Computed values

formula & symmetry & case & functional & result & measured \\
\hline
B3 beryllium sulphide & - & uniaxial [111] strain of +3% & MS2 & volume 14.5 Å³ per atom & - \\
CuNa$_2$O$_2$ & I4/mmm & - & SevenNet-l3i5 (machine-learned potential) & bulk modulus 43 GPa & - \\
WAlCAs & P3m1 & - & LAK & volume 16.4 Å³ per atom & - \\
Ti$_2$CN & P4/mmm & - & PBEsol & bulk modulus 284 GPa & - \\
K$_2$CsP & Fm$\bar{3}$m & - & WC & mean electron effective mass 0.17 electron masses & - \\
AlGa$_2$PAs$_2$ & I$\bar{4}$m2 & - & PBE & mean electron effective mass 0.07 electron masses & - \\
Zn$_2$SSe & P3m1 & biaxial ε$_∥$ = +0.8%, (0001) plane & Stillinger-Weber (force field) & energy relative to the unstrained cell 1.127 meV/atom; mean in-plane stress, positive in tension 1.058 GPa & - \\
double perovskite barium zinc tungstate & - & - & PBEsol & volume 13.2 Å³ per atom & volume = 13.37 Å³/atom (diffraction) \\
CaMg2Sb2 & P-3m1 & - & PET-MAD-S 1.6 (machine-learned potential) & mean lattice thermal conductivity at 300 K 4.769 W/(m K); lattice thermal conductivity across the c axis at 300 K 4.800 W/(m K); lattice thermal conductivity along the c axis at 300 K 4.707 W/(m K); mean lattice thermal conductivity at 300 K with a single isotope of each element 4.827 W/(m K) & thermal conductivity = 4.55 W/(m K) (polycrystal, 295 K, laser flash) \\
yuanjiangite (SnAu) & - & P = 6 GPa & PBEsol & resistivity from phonons at 300 K (in the basal plane) 9.392 μΩ cm; resistivity from phonons at 300 K (along c) 12.54 μΩ cm; electron-phonon coupling constant λ 0.461; electrons' mean free path at 300 K 10.96 nm & SnAu (P63/mmc) at ambient pressure: resistivity = 11.1 μΩ cm (298 K); SnAu (nickel arsenide structure, P63/mmc) at ambient pressure: resistivity = 10 μΩ cm (298 K, approximate) \\
AgYO$_2$ & P6$_3$/mmc & - & LDA & shear modulus (Hill average) 30.64 GPa; Young's modulus (Hill average) 85.15 GPa; elastic constant C11 190.3 GPa; elastic constant C12 70.89 GPa; elastic constant C13 92.99 GPa & - \\
rutile germania & - & - & PBEsol & volume 9.4 Å³ per atom & volume = 9.21 Å³/atom (diffraction) \\